Benchmark for PrCuSb2 (P4/nmm)

Net moment. Experiment gives 0.35 μB (saturation moment per atom, layered tetragonal, single crystal, in a saturating field, along c, 3 K, SQUID magnetisation). Calculations give 0.492 μB/atom with HSE06 hybrid DFT, 0.494 μB/atom with LDA (VWN), 0.538 μB/atom with r2SCAN meta-GGA, 0.489 μB/atom with PBEsol+SOC, 0.501 μB/atom with rVV10+U and 0.506 μB/atom with DFT (PBEsol).

Lattice constant c. Experiment gives 10.164 Å (diffraction). Calculations give 9.747 Å with DFT (PBEsol).

Lattice constant a. Experiment gives 4.306 Å (diffraction). Calculations give 4.316 Å with DFT (PBEsol).